DFT results

[PBE+D3(BJ)] In2GaAlSb4 [P-4m2], +3% uniaxial strain along [001]: total energy per atom referenced to zero strain = 3.925 meV per atom, uniaxial normal stress (compression negative) = 1.320 GPa
[PBE+D3(BJ)] S6 Sn2 Zr1 [P-3m1]: volume = 22.3 Å3/atom
[PET-OMat-S (machine-learned potential)] As2 Ta1 W1 [Pmm2], biaxial ε∥ = -3.6%, (100) plane: total energy per atom referenced to zero strain = 47.13 meV per atom, half-trace of the in-plane stress tensor (compression negative) = -12.08 GPa
[GGA-PBEsol] ferruccite (NaBF4) [Cmcm]: volume = 12.0 Å3/atom [experiment: volume = 12.11 Å³/atom (diffraction)]
[r2SCAN meta-GGA] F2 Na2 Ni2 O3 [C2]: net magnetization = 0.00 μB per atom
[GGA-PBEsol] As6 Ga5 In1 [P3m1]: elastic tensor component C44 = 33.20 GPa, Poisson's ratio νH in the Hill approximation = 0.264, HV (empirical estimate) = 5.590 GPa, aggregate compressional wave velocity VP = 4.671 km/s, polycrystalline shear wave velocity = 2.644 km/s, elastic-constant Debye temperature TD = 304.1 K
[MACE-MPA-0+D3(BJ) (machine-learned potential)] Al1 Ga1 In2 O6 [R3], uniaxial strain ε = -3% along [11-20]: total energy per atom referenced to zero strain = 7.355 meV per atom, uniaxial normal stress (compression negative) = -7.112 GPa
[TPSS] ordered Hf0.75Zr0.25N [Imm2], uniaxial strain ε = +1% along [010]: electronic DOS in a window of about ±0.2 eV centered on the Fermi energy = 0.257 states/eV per atom
[r2SCAN meta-GGA] La1 Pt5 [P6/mmm], uniaxial strain ε = -1.6% along [1-100] (remark: doubtful): electronic DOS in a window of about ±0.2 eV centered on the Fermi energy = 0.682 states/eV per atom
[MACE-MPA-0 (machine-learned potential)] Mg1 Se6 Zn5 [R3]: enthalpy of formation = -0.81 eV per atom
[PBE+U] Cr3 Fe1 In4 O8 [R-3m]: enthalpy of formation = -1.75 eV per atom
[r2SCAN meta-GGA] Cu1 Ga1 S2 [R-3m], biaxial ε∥ = +3%, (0001) plane: perpendicular strain ε⊥ along the (0001) normal = -2.249 %
[SCAN] InCuO [Cmme]: electronic DOS in a window of about ±0.4 eV centered on the Fermi energy = 0.158 states/eV per atom
[BLYP] B3 P4 Sc1 [R3m], external pressure of 3 GPa: calculated bandgap energy = 0.00 eV
[GGA-PBE] Pd1 Te1 [R-3m]: electronic DOS in a window of about ±0.2 eV centered on the Fermi energy = 0.527 states/eV per atom, average Fermi velocity = 7.391 10⁵ m/s
[MACE-MPA-0 (machine-learned potential)] Ba1 O3 Si1 [Amm2], +2% biaxial strain in (001), no Poisson relaxation: total energy per atom referenced to zero strain = 8.471 meV per atom, half-trace of the in-plane stress tensor (compression negative) = 4.638 GPa